{"formula": "La₂CoIn₅Ga₅", "sg": "I4̄m2, tetragonal", "case": "-1% biaxial strain in the (100) plane", "xc": "PET-OMat-S (machine-learned potential)", "average volume per atom [A^3/atom]": 24}
{"formula": "HfZr2Ti3N6", "sg": "Cm", "case": "+3% biaxial strain in the (001) plane", "xc": "MACE-MPA-0 (machine-learned potential)", "average volume per atom [A^3/atom]": 11}
{"formula": "CoPdGe2", "sg": "P21", "xc": "SevenNet-l3i5 (machine-learned potential)", "average volume per atom [A^3/atom]": 15}
{"formula": "ScAlO3", "sg": "R32", "case": "-1.5% biaxial strain in the (10-10) plane", "xc": "LDA", "average volume per atom [A^3/atom]": 10, "lab value": "unstrained ScAlO3 (Pnma): volume 9.30 Å³/atom (293 K, diffraction)"}
{"formula": "In₂GaAlAs₄", "sg": "Pm, monoclinic", "xc": "optB88-vdW", "average volume per atom [A^3/atom]": 27}
{"formula": "Hg₄SSeTe₂", "sg": "P2/m, monoclinic", "xc": "MACE-MPA-0 (machine-learned potential)", "average volume per atom [A^3/atom]": 26}
{"formula": "Mo2Se3Te", "sg": "P3m1", "case": "-1% biaxial strain in the (0001) plane", "xc": "PET-OMAD-S+D3(BJ) (machine-learned potential)", "average volume per atom [A^3/atom]": 19}
{"formula": "ordered Si₀.₅Sn₀.₅", "sg": "I4̄m2, tetragonal", "case": "at 6 GPa", "xc": "PET-OMat-S (machine-learned potential)", "average volume per atom [A^3/atom]": 20}
{"formula": "NbW3S7Se", "sg": "Pm", "case": "-2% biaxial strain in the (001) plane", "xc": "GFN1-xTB (tight binding)", "average volume per atom [A^3/atom]": 16}
{"formula": "Li6MgF8", "sg": "Fm-3m", "case": "-2% biaxial strain in the (110) plane", "xc": "PBEsol", "average volume per atom [A^3/atom]": 9}
{"formula": "Ti₂MoAlC₂", "sg": "P6₃mc, hexagonal", "xc": "PBE", "average volume per atom [A^3/atom]": 12}
{"formula": "TiGe2O6", "sg": "C2", "case": "-3% uniaxial strain along [001]", "xc": "rigid-ion Morse (force field)", "average volume per atom [A^3/atom]": 17}